Simulation summary

According to diffusion Monte Carlo on cohesion (with LDA's fixed nodes, against r2SCAN), Al1 H1 Si1 Sr1 [P3m1] has a correction by diffusion Monte Carlo to the cohesive energy of -0.10 eV per atom.
According to r2SCAN+rVV10, Ni2TaTe3 [P21/m] has a centre of the filled Ni d states of -1.95 eV.
According to r2SCAN+U, Cr1 O8 P2 U1 [Cm] (remark: the magnetic order is undecided) has a largest atomic moment of 3.27 μB, a magnetisation of 0.16 T and a lead of parallel spins over the best other order of -2 meV per magnetic atom.
In the lab, BaMg(CO3)2 (R-3c) shows a formation enthalpy of -2351 kJ/mol, or -2.437 eV/atom (298.15 K, temperature dependence of the solubility product). At the PBE0 level, BaMg(CO3)2 [R-3c] shows an energy of formation of -2.25 eV/atom.
At the DFT (r2SCAN) level, TiTaN3 [Pnma] shows an energy of formation of -1.33 eV/atom.
According to DFT (r2SCAN), Sc2Pd2In [Cmmm] has a volume of 19.6 Å³/atom.
At the DFT (r2SCAN) level, Al1 P2 Rb3 [Ibam] shows a volume of 32.0 Å³/atom.
At the r2SCAN+rVV10 level, K3 Li1 O10 Ti4 [Cm] shows a calculated least direct gap of 3.56 eV.